crystal & space group & case & theory & remark & result & experiment \\
\hline
monoclinic SiO$_2$ & C2/m, No. 12 & - & DFT-r2SCAN & - & shear modulus of elasticity 52 GPa; E 133 GPa & SiO2 (amorphous, fused quartz): Young's modulus 70 GPa; SiO2 (amorphous, fused silica): shear modulus 31.2 GPa (listed as c44 of the isotropic solid) \\
tetragonal Tc$_5$ReSr$_4$Ba$_2$O$_{18}$ & I4/mmm, No. 139 & - & DFT-HSE06 & - & crystal density 7.00 g/cm3; energy above the lowest-energy combination of other phases 12 meV per atom & - \\
NiAs-type VTe & P6$_3$/mmc, No. 194 & - & HSE06+D3 & - & calculated energy band gap 0.94 eV & - \\
orthorhombic TaHfN$_3$ & Pba2, No. 32 & - & DFT-r2SCAN & - & calculated minimum direct band gap 1.32 eV & - \\
tetragonal Ru$_6$VTi$_2$Ge$_3$ & I4/mmm, No. 139 & - & DFT-PBEsol & - & formation energy -0.60 eV/atom & - \\
tetragonal BaSO$_4$ & P4/nmm, No. 129 & - & the RPA on formation and cohesion (on r²SCAN's orbitals) & - & RPA energy of formation ΔE$_f$ -2.31 eV/atom; RPA atomization energy per atom 4.70 eV/atom & BaSO4 (Pnma): cohesive energy 2929 kJ/mol, or 5.06 eV per atom (298 K, standard enthalpy of atomisation); BaSO4 (barite, Pnma): formation enthalpy -1465 kJ/mol (298 K) \\
cubic AgCs & Pm-3m, No. 221 & (3 2 1) surface plane & DFT-r2SCAN & - & ionization energy 2.01 eV & - \\
monoclinic Ta$_3$GdO$_9$ & P2$_1$/m, No. 11 & - & DFT-r2SCAN & - & average volume per atom 12.6 Å^3/atom & - \\
tetragonal HgCuPCl & I4$_1$/amd, No. 141 & - & r²SCAN+rVV10 & - & formation energy -0.28 eV/atom & - \\
tetragonal CdNa$_4$OF$_4$ & I4/mmm, No. 139 & - & DFT-r2SCAN & - & formation energy -2.62 eV/atom & - \\
TiTa2AgZnSn2Ge & P4 & - & DFT-r2SCAN & - & magnetization M 0.03 Bohr magnetons per atom & - \\
tetragonal In$_3$Rh$_4$Zr & I4/mmm, No. 139 & - & r²SCAN+DMFT at 600 K with a fixed double counting, paramagnetic & - & calculated paramagnetic-phase band gap from dynamical mean-field theory 0.0 eV; effective mass enhancement from dynamical mean-field theory 1.09; maximum DMFT instantaneous local moment √⟨m_z²⟩ 1.16 μ_B; largest long-time local moment (z component, paramagnetic DMFT) 0.03 μ_B & - \\
monoclinic TiYO$_3$ & Cc, No. 9 & - & r²SCAN+U & the magnetic order is undecided & magnetization M 0.07 Bohr magnetons per atom & TiYO3 (orthorhombic GdFeO3-type perovskite, Pnma): saturation moment per atom 0.16 μB (single crystal, magnetometry) \\
cubic MoZn$_4$N$_4$ & P-43m, No. 215 & - & DFT-r2SCAN & - & formation energy 0.15 eV/atom & - \\
tetragonal Be$_4$ZnTe$_5$ & I-4m2, No. 119 & - & r²SCAN+rVV10 & - & formation energy -0.46 eV/atom & - \\
FeOsO4 & P21212 & - & r²SCAN+U & - & K$_0$ 221 GPa & - \\
CoNi2Zn & I4/mmm & double counting: fixed, kelvin: 600 & PBEsol+DMFT at 600 K with a fixed double counting, paramagnetic & - & calculated paramagnetic-phase band gap from dynamical mean-field theory 0.0 eV; effective mass enhancement from dynamical mean-field theory 3.30; Sommerfeld constant per formula unit calculated within DMFT 106.8 mJ/(mol K²); largest long-time local moment (z component, paramagnetic DMFT) 1.20 μ_B; maximum DMFT instantaneous local moment √⟨m_z²⟩ 1.69 μ_B & - \\
triclinic Ti$_5$Ca$_2$O$_{12}$ & P-1, No. 2 & - & DFT-r2SCAN & - & crystal density 4.05 g/cm3; energy above the lowest-energy combination of other phases 84 meV per atom; E$_{coh}$ 6.56 eV/atom & - \\
monoclinic OsScO$_4$ & P2/c, No. 13 & - & DFT-r2SCAN & - & average volume per atom 11.4 Å^3/atom & - \\
orthorhombic Fe$_2$HfLa & Pmm2, No. 25 & - & DFT-r2SCAN & - & average volume per atom 20.2 Å^3/atom & - \\
cubic SiI$_4$ & Pa-3, No. 205 & - & DFT-HSE06 & - & calculated energy band gap 3.87 eV & - \\
triclinic YLa$_5$Ge$_4$ & P1, No. 1 & - & DFT-r2SCAN & - & average volume per atom 29.8 Å^3/atom & - \\
rhombohedral Ir$_4$InBi$_3$O$_{14}$ & R-3m, No. 166 & - & DFT-r2SCAN & - & average volume per atom 12.2 Å^3/atom & - \\
cubic Re$_2$Y$_2$O$_7$ & Fd-3m, No. 227 & - & DFT-r2SCAN & - & crystal density 8.17 g/cm3; energy above the lowest-energy combination of other phases 60 meV per atom; E$_{coh}$ 6.56 eV/atom & - \\
tetragonal Mn$_2$B & I4/mcm, No. 140 & - & DFT-r2SCAN & - & crystal density 7.30 g/cm3; E$_{coh}$ 4.49 eV/atom; density of states at the Fermi energy 0.303 per eV per atom & density 7.19 g/cm³ (CuAl2 type, X-ray density, X-ray diffraction) \\
orthorhombic Mg$_2$BO$_4$H & Pnma, No. 62 & - & r²SCAN+rVV10 & - & formation energy -2.56 eV/atom & - \\
monoclinic VAg$_2$LiO$_4$ & P2/c, No. 13 & - & DFT-r2SCAN & - & magnetization M 0.00 Bohr magnetons per atom & - \\
orthorhombic GeBN$_2$Cl & Pca2$_1$, No. 29 & - & r²SCAN+rVV10 & - & magnetization M 0.00 Bohr magnetons per atom & - \\
Fe3MnO12Y4 & P21/c & - & DFT-r2SCAN & - & average volume per atom 11.2 Å^3/atom & - \\
orthorhombic MnK$_2$H$_4$ & Pnma, No. 62 & - & DFT-r2SCAN & - & magnetization M 0.00 Bohr magnetons per atom & - \\
MgZrWN4 & Pnma & no spin & DFT-r2SCAN & - & calculated minimum direct band gap 1.99 eV & - \\
rhombohedral MnNiBi$_2$O$_6$ & R3, No. 146 & - & r²SCAN+U & - & shear modulus of elasticity 63 GPa; E 162 GPa & - \\